DFT results

## MoO3 [P1], neutral V_Mo (site 1 of 4), 32-site supercell, μ_Mo at the Mo-rich limit
LAK results
remark: doubtful: it includes the strain energy of another functional's geometry
ΔEf: 11.7 eV

## Nb4FeP [P4/mcc], neutral Nb-on-Fe antisite, 24-atom cell, from the pure elements
HSE results
remark: doubtful: it includes the strain energy of another functional's geometry
ΔEf: 1.5 eV

## Hf4GaC3 [P63/mmc], Si_C (site 2 of 2), 1 of 18 replaced
GGA-PBEsol results
DOS near EF (about ±0.4 eV): 0.222 states/eV per atom

## Sc5Ru4In [P4/mmm], (101) surface, 9.4 Å film
r²SCAN results
γ_surf: 2.1 J m-2

## AgZn2Ga [P4/mmm]
HSE results
theoretical bandgap: 0.0 eV

## AgInSn3(110) [C2/m], 12.7 Å slab
r²SCAN results
avg. NN distance rNN: 2.872 Å
film thickness measured between the outermost atomic centers: 11.27 Å
shortest interatomic distance d_min: 2.796 Å

## double perovskite Ca2CoTeO6
optPBE-vdW results
highest spin magnetic moment among all atomic sites: 2.556 μ_B
lab value: ordered moment = 2.37 μB (for Co, 2.2 K, neutron powder diffraction)

## Ca3Ag2Al9 [C2/m], neutral Ca_i, 28-atom simulation cell
HSE results
DOS near EF (about ±0.4 eV): 0.286 states/eV per atom

## SrCa2CuF8 [P-1], neutral Cu interstitial, 36-atom cell
r²SCAN results
net μ_spin per cell: 2 μ_B
highest spin magnetic moment among all atomic sites: 0.524 μ_B

## CaPd2PAs [I4mm]
r²SCAN results
a: 4.212 Å
lattice constant c: 10.01 Å
calculated density: 6.711 g/cm3
avg. NN distance rNN: 2.533 Å
shortest interatomic distance d_min: 2.317 Å

## Ba3PbMg2F12 [Amm2]
r²SCAN results
mean atomic volume: 14 Å³ per atom

## MgTiO3 [P-1], (010) surface, 9.7 Å film
PBEsol+U results
remark: doubtful: it includes the strain energy of another functional's geometry
γ_surf: 1.1 J m-2

## Zr5NiZn4(110) [P4/mmm], 9.2 Å slab
BEEF-vdW results
DOS near EF (about ±0.2 eV): 1.048 states/eV per atom

## ordered Zr4Zn0.5Cd1.5O [P1]
GGA-PBEsol results
mean atomic volume: 18 Å³ per atom

## Sb4SiSe7S [R3m]
TPSSh results
remark: doubtful: it includes the strain energy of another functional's geometry
enthalpy of mixing ΔH_mix from the F-43m end members Sb4SiSe8 and Sb4SiS8: -3.154 meV per atom

## Ni4Au2Si7, film, in (001) orientation,, approximately 8 Å thick, with Co on the outermost Ni sites
GGA-PBEsol results
DOS near EF (about ±0.2 eV): 0.599 states/eV per atom

## Ra2MnF6 [P-3m1], neutral V_Ra, 27-atom simulation cell, with respect to the elemental phases
LAK results
remark: doubtful: it includes the strain energy of another functional's geometry
ΔEf: 7.0 eV

## rhombohedral BaTiO3, Cd_Ti, 1 of 7 replaced
GGA-PBEsol results
net μ_spin per cell: 2 μ_B
highest spin magnetic moment among all atomic sites: 0.112 μ_B

## HfZr3CN3 [P4mm]
PET-OMat-S (machine-learned potential) results
compression modulus: 234 GPa

## CaAl2O4 [P21/m], Zn_Ca, 1 of 4 replaced
HSE results
remark: doubtful: it includes the strain energy of another functional's geometry
energy of substitution: 4.4 eV

## Mg2HfTiN4 [P2/m]
r²SCAN results
a: 5.351 Å
cell length b: 3.099 Å
lattice constant c: 5.357 Å
calculated density: 6.563 g/cm3
avg. NN distance rNN: 2.151 Å
average distance d_avg from N to the 6 nearest atoms: 2.189 Å

## 3R-ScCuO2, Lu_Sc, 1 of 7 replaced
HSE results
remark: doubtful: it includes the strain energy of another functional's geometry
energy of substitution: 0.3 eV

## Rb2NiBr4Cl2(101) [I4/mmm], 11.6 Å slab
HSE results
remark: doubtful: this k-mesh is coarse for a metal
EA: 5.6 eV

## ordered Zr0.75Ti0.25N [I4/mmm]
GGA-PBEsol results
DOS near EF (about ±0.4 eV): 0.379 states/eV per atom